Simulation summary

La5YSc2O12 (P1) / MACE-MPA-0 (machine-learned potential) / shear modulus (VRH average): 47.36 GPa / VRH-averaged elastic modulus E: 125.4 GPa / maximum zone-centre vibrational frequency of the computational cell: 542.9 cm⁻¹ / energy relative to the composition-weighted average of Y3ScO6 and La3ScO6 in their R-3 forms: 6.646 meV/atom / Poisson's ratio (Voigt–Reuss–Hill average): 0.324 / longitudinal sound speed in the polycrystalline material: 5.782 km/s
Sr2HfZrP4 (P2/m) / MACE-MPA-0 (machine-learned potential) / shear modulus (VRH average): 50.24 GPa / VRH-averaged elastic modulus E: 124.6 GPa / Poisson's ratio (Voigt–Reuss–Hill average): 0.240 / longitudinal sound speed in the polycrystalline material: 5.343 km/s / shear sound speed (polycrystalline): 3.126 km/s / θD from the mean sound velocity: 363.1 K
Sr2SiO4 (Fddd) / PBEsol / shear modulus (VRH average): 30.78 GPa / VRH-averaged elastic modulus E: 82.99 GPa / Poisson's ratio (Voigt–Reuss–Hill average): 0.348 / longitudinal sound speed in the polycrystalline material: 5.570 km/s / shear sound speed (polycrystalline): 2.690 km/s
BaMg2Sb2 (I4/mmm) / r2SCAN / shear modulus (VRH average): 16.87 GPa / VRH-averaged elastic modulus E: 43.87 GPa / elastic tensor component C11: 83.53 GPa / elastic tensor component C12: 11.12 GPa / elastic tensor component C13: 19.68 GPa
Mg4ScAg3 (Im-3m) / SevenNet-l3i5 (machine-learned potential) / shear modulus (VRH average): 17.19 GPa / VRH-averaged elastic modulus E: 46.99 GPa / maximum zone-centre vibrational frequency of the computational cell: 252.0 cm⁻¹ / Poisson's ratio (Voigt–Reuss–Hill average): 0.367 / longitudinal sound speed in the polycrystalline material: 4.040 km/s / shear sound speed (polycrystalline): 1.852 km/s
Ge3S5Se (R3) / rVV10 / shear modulus (VRH average): 21.89 GPa / VRH-averaged elastic modulus E: 55.60 GPa / elastic tensor component C11: 131.8 GPa / elastic tensor component C12: 39.67 GPa / elastic tensor component C13: 16.49 GPa
Hf2Ir2BiSb (P-4m2) / PET-OMAD-S (machine-learned potential) / shear modulus (VRH average): 54.13 GPa / VRH-averaged elastic modulus E: 145.3 GPa / elastic tensor component C11: 233.2 GPa / elastic tensor component C12: 113.0 GPa / elastic tensor component C13: 119.5 GPa / elastic tensor component C33: 213.3 GPa
V4SiS8 (F-43m) / PET-OMat-S (machine-learned potential) / shear modulus (VRH average): 37.89 GPa / VRH-averaged elastic modulus E: 96.96 GPa / elastic tensor component C11: 124.4 GPa / elastic tensor component C12: 47.64 GPa / elastic tensor component C44: 37.57 GPa / Poisson's ratio (Voigt–Reuss–Hill average): 0.279
Ir2Au (I4/mmm) / PET-OMAD-S (machine-learned potential) / shear modulus (VRH average): 109.5 GPa / VRH-averaged elastic modulus E: 287.8 GPa / elastic tensor component C11: 469.1 GPa / elastic tensor component C12: 157.4 GPa / elastic tensor component C13: 194.5 GPa / elastic tensor component C33: 324.0 GPa
Ge3SiO8 (P2/m) / PBEsol / shear modulus (VRH average): 148.1 GPa / VRH-averaged elastic modulus E: 369.7 GPa / Poisson's ratio (Voigt–Reuss–Hill average): 0.248 / longitudinal sound speed in the polycrystalline material: 8.782 km/s / shear sound speed (polycrystalline): 5.082 km/s
MgHg4STe4 (Imm2) / MACE-MPA-0 (machine-learned potential) / shear modulus (VRH average): 14.52 GPa / VRH-averaged elastic modulus E: 38.51 GPa / Poisson's ratio (Voigt–Reuss–Hill average): 0.326 / longitudinal sound speed in the polycrystalline material: 2.914 km/s / shear sound speed (polycrystalline): 1.481 km/s / θD from the mean sound velocity: 152.0 K
MgCu5 (Cmmm) / MACE-MPA-0 (machine-learned potential) / shear modulus (VRH average): 41.28 GPa / VRH-averaged elastic modulus E: 109.7 GPa / Poisson's ratio (Voigt–Reuss–Hill average): 0.329 / longitudinal sound speed in the polycrystalline material: 4.710 km/s / shear sound speed (polycrystalline): 2.376 km/s / θD from the mean sound velocity: 337.8 K
NiGeN2 (P63/mmc) / PET-OMat-S (machine-learned potential) / shear modulus (VRH average): 103.5 GPa / VRH-averaged elastic modulus E: 257.9 GPa / elastic tensor component C11: 256.0 GPa / elastic tensor component C12: 100.1 GPa / elastic tensor component C13: 101.0 GPa / elastic tensor component C33: 455.5 GPa
Li3ClI2 (Imm2) / PET-OMat-S+D3(BJ) (machine-learned potential) / shear modulus (VRH average): 6.36 GPa / VRH-averaged elastic modulus E: 17.25 GPa / Poisson's ratio (Voigt–Reuss–Hill average): 0.357 / longitudinal sound speed in the polycrystalline material: 2.975 km/s / shear sound speed (polycrystalline): 1.404 km/s / θD from the mean sound velocity: 157.6 K
Rb2Mg2PSb (P4mm) / BLYP / shear modulus (VRH average): 13.52 GPa / VRH-averaged elastic modulus E: 32.41 GPa / elastic tensor component C11: 50.65 GPa / elastic tensor component C12: 7.72 GPa / elastic tensor component C13: 9.51 GPa
TiPt4Al3 (P4/mmm) / PET-OMat-S (machine-learned potential) / shear modulus (VRH average): 47.05 GPa / VRH-averaged elastic modulus E: 129.9 GPa / elastic tensor component C11: 272.7 GPa / elastic tensor component C12: 124.6 GPa / elastic tensor component C13: 128.2 GPa / elastic tensor component C33: 323.8 GPa
Zr2Zn3Ga (Pmm2) / SevenNet-0 (machine-learned potential) / shear modulus (VRH average): 24.85 GPa / VRH-averaged elastic modulus E: 69.14 GPa / Poisson's ratio (Voigt–Reuss–Hill average): 0.391 / longitudinal sound speed in the polycrystalline material: 4.436 km/s / shear sound speed (polycrystalline): 1.875 km/s / θD from the mean sound velocity: 242.8 K
In2SeS (R3m) / MACE-MPA-0 (machine-learned potential) / shear modulus (VRH average): 12.77 GPa / VRH-averaged elastic modulus E: 33.26 GPa / elastic tensor component C11: 68.86 GPa / elastic tensor component C12: 35.27 GPa / elastic tensor component C13: 20.50 GPa / elastic tensor component C33: 21.39 GPa
KTlZn2F6 (Fm-3m) / PBEsol / shear modulus (VRH average): 34.26 GPa / VRH-averaged elastic modulus E: 90.39 GPa / maximum zone-centre vibrational frequency of the computational cell: 497.3 cm⁻¹ / energy relative to the composition-weighted average of KZnF3 and TlZnF3 in their Pm-3m forms: -0.105 meV/atom / Poisson's ratio (Voigt–Reuss–Hill average): 0.319 / longitudinal sound speed in the polycrystalline material: 4.653 km/s
Nb5Pb3 (Cmmm) / PET-MAD-S 1.6 (machine-learned potential) / shear modulus (VRH average): 30.10 GPa / VRH-averaged elastic modulus E: 83.88 GPa / Poisson's ratio (Voigt–Reuss–Hill average): 0.394 / longitudinal sound speed in the polycrystalline material: 3.941 km/s / shear sound speed (polycrystalline): 1.651 km/s / θD from the mean sound velocity: 203.4 K
Fe2Mn2Al (R-3m) / PET-OMat-S (machine-learned potential) / shear modulus (VRH average): 77.10 GPa / VRH-averaged elastic modulus E: 197.6 GPa / elastic tensor component C11: 301.3 GPa / elastic tensor component C12: 85.42 GPa / elastic tensor component C13: 65.75 GPa / elastic tensor component C33: 319.4 GPa
Y4RuZn3 (P4/mmm) / PET-OMat-S (machine-learned potential) / shear modulus (VRH average): 34.42 GPa / VRH-averaged elastic modulus E: 88.05 GPa / elastic tensor component C11: 119.8 GPa / elastic tensor component C12: 45.06 GPa / elastic tensor component C13: 44.43 GPa / elastic tensor component C33: 94.54 GPa
ZrPt2S5Se (P3m1) / rVV10 / shear modulus (VRH average): 29.74 GPa / VRH-averaged elastic modulus E: 73.70 GPa / elastic tensor component C11: 156.5 GPa / elastic tensor component C12: 42.95 GPa / elastic tensor component C13: 20.95 GPa / elastic tensor component C33: 39.60 GPa
SrCu2O4 (I41/a) / PBEsol / shear modulus (VRH average): 45.31 GPa / VRH-averaged elastic modulus E: 120.7 GPa / elastic tensor component C11: 158.5 GPa / elastic tensor component C12: 69.63 GPa / elastic tensor component C13: 92.46 GPa
Mg4HgSeTe4 (I-4) / MACE-MPA-0 (machine-learned potential) / shear modulus (VRH average): 13.82 GPa / VRH-averaged elastic modulus E: 36.68 GPa / elastic tensor component C11: 50.80 GPa / elastic tensor component C12: 25.95 GPa / elastic tensor component C13: 29.69 GPa / elastic tensor component C33: 46.47 GPa
LaZrAu2Ge2 (P-3m1) / SevenNet-0 (machine-learned potential) / shear modulus (VRH average): 15.93 GPa / VRH-averaged elastic modulus E: 45.34 GPa / elastic tensor component C11: 140.5 GPa / elastic tensor component C12: 114.5 GPa / elastic tensor component C13: 80.16 GPa / elastic tensor component C33: 97.43 GPa
post-perovskite CaSnO3 / PET-OMAD-S (machine-learned potential) / shear modulus (VRH average): 71.92 GPa / VRH-averaged elastic modulus E: 184.0 GPa / Poisson's ratio (Voigt–Reuss–Hill average): 0.279 / longitudinal sound speed in the polycrystalline material: 6.443 km/s / shear sound speed (polycrystalline): 3.567 km/s / θD from the mean sound velocity: 514.6 K [measured: CaSnO3 (Pnma): shear modulus = 88 GPa (powder, ultrasonic interferometry); CaSnO3 (orthorhombic, Pnma): longitudinal speed of sound = 6.97 km/s (polycrystal); CaSnO3 (perovskite structure, Pnma): transverse speed of sound = 3.87 km/s (polycrystal)]
Hg5MgS4Te2 (P3m1) / PBEsol / shear modulus (VRH average): 14.06 GPa / VRH-averaged elastic modulus E: 38.59 GPa / elastic tensor component C11: 70.08 GPa / elastic tensor component C12: 42.92 GPa / elastic tensor component C13: 37.41 GPa / elastic tensor component C33: 79.21 GPa
RbAgS (P63/mmc) / PBEsol / shear modulus (VRH average): 20.19 GPa / VRH-averaged elastic modulus E: 51.23 GPa / elastic tensor component C11: 90.31 GPa / elastic tensor component C12: 42.46 GPa / elastic tensor component C13: 15.29 GPa
ScTiRh (P4/nmm) / PET-OMAD-S (machine-learned potential) / shear modulus (VRH average): 47.20 GPa / VRH-averaged elastic modulus E: 122.9 GPa / elastic tensor component C11: 178.9 GPa / elastic tensor component C12: 61.94 GPa / elastic tensor component C13: 76.10 GPa / elastic tensor component C33: 144.7 GPa
SnPbInI7 (Cm) / PET-OMAD-S (machine-learned potential) / shear modulus (VRH average): 7.75 GPa / VRH-averaged elastic modulus E: 19.65 GPa / Poisson's ratio (Voigt–Reuss–Hill average): 0.267 / longitudinal sound speed in the polycrystalline material: 2.032 km/s / shear sound speed (polycrystalline): 1.145 km/s / θD from the mean sound velocity: 113.5 K
LaYSn2 (Amm2) / SevenNet-l3i5 (machine-learned potential) / shear modulus (VRH average): 19.99 GPa / VRH-averaged elastic modulus E: 53.65 GPa / Poisson's ratio (Voigt–Reuss–Hill average): 0.342 / longitudinal sound speed in the polycrystalline material: 3.605 km/s / shear sound speed (polycrystalline): 1.766 km/s / θD from the mean sound velocity: 189.8 K